First-principles data

Cu₅NiSn₂ [Pmm2] / PBEsol / V/N 13.5 A^3/atom
Mg₄IrRh₃ [R-3m] / PBEsol / V/N 14.7 A^3/atom
InGa₂AlP₂As₂ [Fmm2] / r2SCANh / V/N 22.6 A^3/atom
LaY₃Sb₃Bi [Immm] / PBEsol / V/N 30.3 A^3/atom
Zr₂PdBi₃ [P-4m2] / PET-OMat-S (machine-learned potential) / V/N 24.5 A^3/atom
BaPd₂Ge [R-3m] / r2SCAN / V/N 23.5 A^3/atom
Hf₃TiS₂Se₆ [C2/m] / r2SCAN+D3(BJ) / V/N 23.8 A^3/atom
LiLuSeS [P1] / r2SCAN / V/N 20.8 A^3/atom
Ag₂InGa₂Sn₃ [C222] / HSE06 (remark: doubtful: it relaxed to a cell whose proportions differ from the given one's by over 8%) / V/N 22.5 A^3/atom
chalcopyrite-type zinc silicon diphosphide / LDA / V/N 18.5 A^3/atom
BaPb3SeS3 [I4/mmm] / SevenNet-0 (machine-learned potential) / V/N 29.6 A^3/atom
Ag₂SnSTe₂ [Cmc2₁] / MS-B86bl / V/N 30.3 A^3/atom
SrCa₂P₂ [P-3m1] / PET-MAD-S 1.6 (machine-learned potential) / V/N 28.6 A^3/atom
AgZnPS₄ [I-4] / PET-OMat-S+D3(BJ) (machine-learned potential) / V/N 21.5 A^3/atom; vs experiment: AgZnPS4 (Pna21): volume = 20.59 Å³/atom (diffraction)
Nb2WS4Se2 [Cm] / r2SCAN+D3(BJ) / V/N 19.7 A^3/atom
Hf₃Zr₃GaSb₂ [P-62m] / PBEsol / V/N 20.9 A^3/atom